Computed values

CrWSi3C5 (#156), at the lattice parameters of WTiSi3C5 by r2SCAN → mean distance to the nearest neighbour 1.929 Å, mean distance from the Cr site to its 4 nearest neighbours 1.980 Å
C2H6Hg2O6S2 (#15), pressurized to 6 GPa by r2SCAN+D3(BJ) (remark: doubtful) → hole mass (harmonic mean over directions) 1.722 m_e
Fe4Au2Pt (#65) by PBEsol → energy of formation 0.07 eV/atom
Cu3Pt (#25), uniaxial [010] strain of -3% by TASK → reflectance at 589 nm 62.55 %, refractive index at 589 nm 2.491, extinction coefficient at 589 nm 3.797, refractive index at 193 nm 1.394, extinction coefficient at 193 nm 1.738
Mo2V2STe7 (P3m1) by PBEsol+DMFT → largest lasting moment of a d shell in the paramagnet 0.735 μB, largest instantaneous moment of a d shell 2.003 μB, mass enhancement of the quasiparticles 1.618
Mg2CdZn2Se5 (I-4m2) by r2SCAN → volume 25.3 Å³/atom
TiSc2O (#194), (0001) in-plane biaxial strain of +2% by PBEsol → density of states within about 0.2 eV of the Fermi level 0.861 states/eV per atom, energy relative to the unstrained cell 9.406 meV/atom, mean in-plane stress, positive in tension 4.902 GPa
HgAsP (#5) by PBEsol (remark: doubtful) → density of states within about 0.2 eV of the Fermi level 0.319 states/eV per atom
CdSrRb2As2 (#115) by PET-OMAD-S (machine-learned potential) → energy of formation -0.61 eV/atom
zirconium trisulphide (ZrS3) (#63), uniaxial [001] strain of +1% by r2SCAN+D3(BJ) (remark: doubtful) → hole mass (harmonic mean over directions) 2.019 m_e; vs measured: unstrained ZrS3 (P21/m): hole mass = 0.49 m_e (along a, nano-ARPES)
Al2Co5V (#166) by PBEsol (remark: doubtful: a reported test of magnetic order or of stability may not show what is said of it) → largest spin moment on one atom 1.579 μB
Sn4Co3 (#12), treated as non-magnetic by r2SCAN (remark: doubtful: it includes the strain energy of another functional's geometry) → energy relative to the ferromagnetic start 55.08 meV per Co atom
Ta4FeCu3 (Pmmm), on the lattice of Hf4FeCu3 by PBEsol+DMFT → calculated band gap 0.00 eV
OsCrTa2 (#123) by HSE06 → elastic constant C13 155.0 GPa, elastic constant C33 538.1 GPa, elastic constant C44 104.5 GPa, Poisson's ratio (Hill average) 0.290, longitudinal speed of sound in a polycrystal 5.308 km/s, transverse speed of sound in a polycrystal 2.889 km/s
In2Zn2S5 (#160), (11-20) in-plane biaxial strain of -1.5% by r2SCAN+D3(BJ) → volume 21.4 Å³/atom; vs measured: unstrained In2Zn2S5 (R3m): volume = 22.00 Å³/atom (diffraction)
MoWZn2N4 (#187) by SevenNet-0 (machine-learned potential) (remark: without LO-TO splitting) → top optical phonon 841 cm-1
Hg2PbSTe2 (#156) by SG4 → shear modulus (Hill average) 11.52 GPa, Young's modulus (Hill average) 30.55 GPa, elastic constant C11 64.03 GPa, elastic constant C12 40.77 GPa, elastic constant C13 9.86 GPa, elastic constant C33 37.12 GPa
Rh3Li2NaS6 (#148), [0001] axis strained by +1.6%, remaining dimensions unchanged by PBEsol → hole mass (harmonic mean over directions) 1.273 m_e, energy relative to the unstrained cell 1.133 meV/atom, uniaxial stress, positive in tension 1.381 GPa
Fe3Al (I4/mmm), no spin by PBEsol → volume 10.7 Å³/atom
GaTi5 (#65) by MACE-MPA-0 (machine-learned potential) → volume 16.7 Å³/atom
HgCdBeS3 (#156) by PBEsol → calculated smallest direct gap 0.808 eV
γ-trisilicon tetranitride (#227), (111) in-plane biaxial strain of -1.5% by LDA → calculated band gap 3.22 eV; vs measured: unstrained Si3N4 (c (cubic), Fd-3m): band gap = 4.8 eV
PbGaYSi (#123) by rMGGAC → density of states within about 0.2 eV of the Fermi level 0.420 states/eV per atom
LaCsS2 (#194) by r2SCAN → lowest optical phonon at the zone centre (negative if imaginary) 36.01 cm⁻¹